Simulation summary

trigonal Si2CGe in No. 156 (-1.2% strain applied along the [0001] axis) was studied in DFT (LDA), where its lowest optical phonon at the zone centre (negative if imaginary) equals 111.5 cm⁻¹.

Within PBE+SOC, SnGe3 in Cm (+4.5% shear strain between [001] and [100]) is found to have a density of states within about 0.4 eV of the Fermi level of 0.105 states/eV per atom.

Al in Fm-3m was studied in DFT (PBE), where its transverse speed of sound in a polycrystal equals 3.199 km/s and its elastic Debye temperature equals 420.5 K. Experimentally, it has a transverse speed of sound of 3.13 km/s and a Debye temperature of 398 K (fcc).

Within HSE06@PBE, trigonal GaAlN2 in No. 156 is found to have a theoretical smallest direct gap of 3.651 eV.

nevskite (BiSe) (biaxial ε∥ = +1%, (0001) plane) was studied in GFN1-xTB (tight binding), where its volume equals 26.8 Å³ per atom. Measurements on unstrained BiSe (Fm-3m) find a volume of 26.87 Å³/atom (diffraction).

Within DFT (PBEsol), orthorhombic NbRuCuAl in No. 47 (+2.4% biaxial strain in (001), no Poisson relaxation) is found to have a theoretical band gap of 0.00 eV.

tetragonal Ba3Lu2S6 in No. 139 was studied in DFT (PBEsol), where its mean electron effective mass equals 0.88 electron masses.

rhombohedral Al5PAs4 in No. 160 was studied in GFN1-xTB (tight binding), where its elastic constant C44 equals 25.29 GPa, its Poisson's ratio (Hill average) equals 0.310, its Vickers hardness (empirical estimate) equals 4.448 GPa, its longitudinal speed of sound in a polycrystal equals 5.465 km/s, its transverse speed of sound in a polycrystal equals 2.868 km/s and its elastic Debye temperature equals 343.0 K.

NiAs-type SnCu was studied in DFT (PBEsol), where its density of states within about 0.2 eV of the Fermi level equals 0.312 states/eV per atom and its mean Fermi velocity equals 11.52 10⁵ m/s.

Within rigid-ion Morse (force field), monoclinic Zn2TiSnO6 in No. 12 is found to have a volume of 12.1 Å³ per atom.

GaBNSb in Pmm2 was studied in revPBE (remark: doubtful), where its mean Fermi velocity equals 8.058 10⁵ m/s.

rhombohedral Ir3Cu3Al2 in No. 166 was studied in MACE-MPA-0 (machine-learned potential), where its formation energy equals -0.16 eV per atom.

orthorhombic CdZnAs4 in No. 22 was studied in DFT (PBE), where its elastic Debye temperature equals 231.9 K.

hexagonal Ni8In3Bi in No. 187 was studied in DFT (PBE), where its lattice constant a equals 4.350 Å, its lattice constant c equals 10.63 Å, its density equals 9.754 g/cm³, its mean distance to the nearest neighbour equals 2.542 Å, its shortest distance from In to its first shell of neighbours equals 2.511 Å and its longest distance from In to its first shell of neighbours equals 2.830 Å.

cubic ZrO2 (P = 9 GPa) was studied in GW (G0W0@LDA), where its theoretical band gap equals 5.16 eV. In the lab, ZrO2 (cubic, Fm-3m) at ambient pressure shows a band gap of 5.7 eV.

monoclinic MgCdTe2 in No. 8 was studied in DFT (PBE) (remark: without LO-TO splitting), where its highest zone-center phonon frequency equals 251 cm⁻¹.

tetragonal ScAlN2 in No. 123 (biaxial ε∥ = +0.8%, (110) plane) was studied in DFT (r2SCAN), where its theoretical smallest direct gap equals 1.131 eV.

Within SevenNet-0 (machine-learned potential), rhombohedral InScGaAlO6 in No. 146 is found to have a volume of 10.9 Å³ per atom.

Within DFT (r2SCAN), a sheet of NiFePBr (+1.6% uniaxial strain in its plane, at right angles to a shortest lattice vector, other dimensions held) is found to have a density of states within about 0.2 eV of the Fermi level of 0.545 states/eV per atom, an energy relative to the unstrained cell of 1.994 meV/atom and a uniaxial stress, positive in tension of 1.093 N/m.

Within DFT (PBE), monoclinic GaAl2N2P in No. 4 (+2% strain applied along the [100] axis) is found to have a theoretical smallest direct gap of 2.514 eV.

Within DFT (LDA), CuAu-ordered Ga2PAs in P-4m2 is found to have a hole mass (harmonic mean over directions) of 0.125 m_e.

Al2Pb in Fm-3m was studied in PET-OMat-S (machine-learned potential), where its volume equals 27.6 Å³ per atom.

monoclinic Ti4FeS8 in No. 12 was studied in GFN1-xTB (tight binding) (remark: doubtful: it relaxed to a cell whose proportions differ from the given one's by over 8%), where its volume equals 16.3 Å³ per atom. As measured, Ti4FeS8 (C2/m) has a volume of 17.82 Å³/atom (diffraction).

Within DFT (PBE), cubic Al3GaBi4 in No. 215 is found to have a volume of 33.4 Å³ per atom.